LaCuO3 (R-3c) / MACE-MPA-0 (machine-learned potential) / volume 11.8 Å³/atom; vs experimental value: volume = 11.54 Å³/atom (diffraction)
SrMgS2O8 (R-3), +3% biaxial strain in the (0001) plane / vdW-DF3-opt1 / volume 11.9 Å³/atom
PbSnSi2O8 (Cmm2) / HSE06 / calculated smallest direct gap 2.476 eV
TaCuAg2Te4 (P-42m) / r2SCAN+D3(BJ)-ATM (remark: without LO-TO splitting) / highest zone-center phonon frequency 210 cm-1
LaBrClI (Pm), +3.38% shear strain between [100] and [010] / PBEsol / calculated band gap 2.62 eV
ordered CdSe0.25Te0.75 (Pm) / HSE06 / calculated smallest direct gap 1.301 eV
Ag2InBiCl6 (R3), on the lattice of Na2InBiCl6 / r2SCAN / calculated band gap 3.04 eV
GaZrSc2 (P4/mmm) / SG4 / lowest optical phonon at the zone centre (negative if imaginary) 126.3 cm⁻¹
CrCo2Te4 (P-42m) / rVV10 (remark: not the ground state) / lowest optical phonon at the zone centre (negative if imaginary) 46.14 cm⁻¹
SnInAg (R-3m) / PET-OMAD-S (machine-learned potential) (remark: without LO-TO splitting) / highest zone-center phonon frequency 142 cm-1
Ga2W (R-3m) / HSE06 / lowest optical phonon at the zone centre (negative if imaginary) 104.3 cm⁻¹
Rh4Fe3Ge (P4/mmm), pressurized to 8 GPa / AM05 / net magnetic moment 1.46 μB/atom
Al2Ga2In3P7 (I-4m2) / DD-PBE0+SOC / calculated smallest direct gap 1.913 eV
Ga2InP2Sb (Cm) / r2SCAN+SOC / volume 24.6 Å³/atom
HCoO2 (P2_1) / HSE06 / calculated band gap 3.35 eV
NaKAsH (P3m1) / PBEsol / mean electron effective mass 0.20 m_e